Calculated properties

When BaSrHf2O6 (P4/mmm) (on the lattice of BaSrTi2O6) is calculated with PBEsol, the mean nearest-neighbour distance is 2.125 Å and the Hf-site bond length averaged over the 6 nearest neighbours is 1.971 Å. We ran PBEsol on Co3Pd3In2Bi2 (Pmm2) (cell parameters taken from Co3Ag3In2Bi2) and found that its mean nearest-neighbour distance is 2.562 Å and its Pd-site bond length averaged over the 11 nearest neighbours is 2.913 Å. When PbSnAs2 (P-6m2) (on the lattice of PbSnSb2) is calculated with LDA, the mean nearest-neighbour distance is 2.972 Å and the As-site bond length averaged over the 5 nearest neighbours is 2.998 Å. We ran rev-vdW-DF2 on IF3 (Cmc21) (+1.5% shear strain between [001] and [010]) and found that its mean nearest-neighbour distance is 2.017 Å, its min. F–1NN distance is 1.943 Å and its maximum distance from F to its first-shell neighbors is 2.262 Å. When a 2D slab of Sb3InSe2Te4 is calculated with PBE, the mean nearest-neighbour distance is 2.920 Å, the height difference Δz between the highest and lowest atoms is 7.024 Å, the unit-cell parameter a is 4.220 Å, the lattice parameter b is 7.345 Å and the In-site bond length averaged over the 6 nearest neighbours is 2.947 Å. When TiSnS4 (Imma) (+3.6% shear strain between [010] and [001]) is calculated with PBEsol, the mean nearest-neighbour distance is 2.454 Å, the min. Sn–1NN distance is 2.541 Å and the maximum distance from Sn to its first-shell neighbors is 2.627 Å. When Ba2Cu2PSb (P-6m2) (+2% biaxial strain in the (0001) plane, other dimensions held) is calculated with PBEsol, the mean nearest-neighbour distance is 2.833 Å, the min. Ba–1NN distance is 3.379 Å and the maximum distance from Ba to its first-shell neighbors is 3.571 Å. When Mo3FeN4 (P2/m) (+3% uniaxial strain along [010], other dimensions held) is calculated with PBE, the mean nearest-neighbour distance is 2.145 Å, the min. N–1NN distance is 2.134 Å and the maximum distance from N to its first-shell neighbors is 2.205 Å. When WMo2 (Fmmm) (cell parameters taken from NbMo2) is calculated with PBE, the mean nearest-neighbour distance is 2.762 Å and the W-site bond length averaged over the 8 nearest neighbours is 2.777 Å. When WMo2N3 (P-6m2) (-3% uniaxial strain along [0001], other dimensions held) is calculated with PBEsol, the mean nearest-neighbour distance is 2.130 Å, the min. Mo–1NN distance is 2.124 Å and the maximum distance from Mo to its first-shell neighbors is 2.146 Å. When W2MoVS8 (Pmm2) (biaxially strained by +1.5% in the (010) plane, cell otherwise fixed) is calculated with PBE+D3(BJ), the mean nearest-neighbour distance is 2.389 Å, the min. W–1NN distance is 2.392 Å and the maximum distance from W to its first-shell neighbors is 2.413 Å. We ran PBEsol on InAuSb2 (P3m1) (on the lattice of InGaSb2) and found that its mean nearest-neighbour distance is 2.699 Å and its Au-site bond length averaged over the 4 nearest neighbours is 2.673 Å. We ran PBEsol on In2PSb (P-4m2) (+1.2% [100]/[001] shear strain) and found that its mean nearest-neighbour distance is 2.640 Å, its min. P–1NN distance is 2.594 Å and its maximum distance from P to its first-shell neighbors is 2.600 Å. When tin telluride (Fm-3m) (cell parameters taken from GeTe) is calculated with PBEsol, the mean nearest-neighbour distance is 2.950 Å and the Sn-site bond length averaged over the 6 nearest neighbours is 2.950 Å. We ran r2SCAN+D3(BJ) on HfZrSnS6 (P3m1) (cell parameters taken from HfZrSnSe6) and found that its mean nearest-neighbour distance is 2.592 Å and its S-site bond length averaged over the 3 nearest neighbours is 2.592 Å. We ran PBE+D3(BJ) on HfZrBr8 (P2) (cell parameters taken from HfZrCl8) and found that its mean nearest-neighbour distance is 2.523 Å and its mean distance between the Br site and its first-shell neighbors is 2.615 Å. Experiment gives LiPtGa2 (Fm-3m) a = 6.055 Å (diffraction). When LiPtGa2 (Fm-3m) is calculated with PBEsol, the mean nearest-neighbour distance is 2.644 Å, the unit-cell parameter a is 6.105 Å and the Ga-site bond length averaged over the 8 nearest neighbours is 2.644 Å. When Fe3Co2Ni (P4/mmm) (+3.6% [100]/[001] shear strain) is calculated with r²SCAN, the mean nearest-neighbour distance is 2.422 Å, the min. Co–1NN distance is 2.417 Å and the maximum distance from Co to its first-shell neighbors is 2.859 Å. We ran r²SCAN on HZO (I-4m2) (+4.5% [110]/[001] shear strain) and found that its mean nearest-neighbour distance is 2.065 Å, its min. Hf–1NN distance is 2.061 Å and its maximum distance from Hf to its first-shell neighbors is 2.128 Å. When Ag3Au3Sn2 (Pm) (cell parameters taken from Ag3Cu3Sn2) is calculated with PBEsol, the mean nearest-neighbour distance is 2.780 Å and the Au-site bond length averaged over the 12 nearest neighbours is 2.836 Å. When KH3F4 (R-3c) (+4.5% uniaxial strain along [1-100], other dimensions held) is calculated with PBE, the mean nearest-neighbour distance is 1.273 Å, the min. K–1NN distance is 2.771 Å and the maximum distance from K to its first-shell neighbors is 2.844 Å. When In2B2N3P (Pmm2) (on the lattice of Ga2B2N3P) is calculated with rev-vdW-DF2, the mean nearest-neighbour distance is 1.615 Å and the mean distance between the In site and its first-shell neighbors is 2.002 Å. When orthorhombic germanium monosulfide (Pnma) (biaxially strained by -1.5% in the (100) plane, cell otherwise fixed) is calculated with rev-vdW-DF2, the mean nearest-neighbour distance is 2.451 Å, the min. S–1NN distance is 2.451 Å and the maximum distance from S to its first-shell neighbors is 2.464 Å. When SnCd4SeTe4 (R3m) (cell parameters taken from SnPb4SeTe4) is calculated with PBEsol, the mean nearest-neighbour distance is 2.880 Å and the Cd-site bond length averaged over the 6 nearest neighbours is 3.212 Å.